KBiP2Se6 (P21): theory against experiment

### Volume
| source | value | notes |
|---|---|---|
| DFT (r2SCAN) | 28.43 Å³/atom | calculated |
| DFT-PBE | 29.16 Å³/atom | calculated |
| PBE+D4 | 26.63 Å³/atom | calculated |
| PBE+D3 | 26.25 Å³/atom | calculated |
| r2SCAN+rVV10 | 27.01 Å³/atom | calculated |
| PET-OMat-S (machine-learned potential) | 29.25 Å³/atom | calculated |
| measured | 27.13 Å³/atom | diffraction |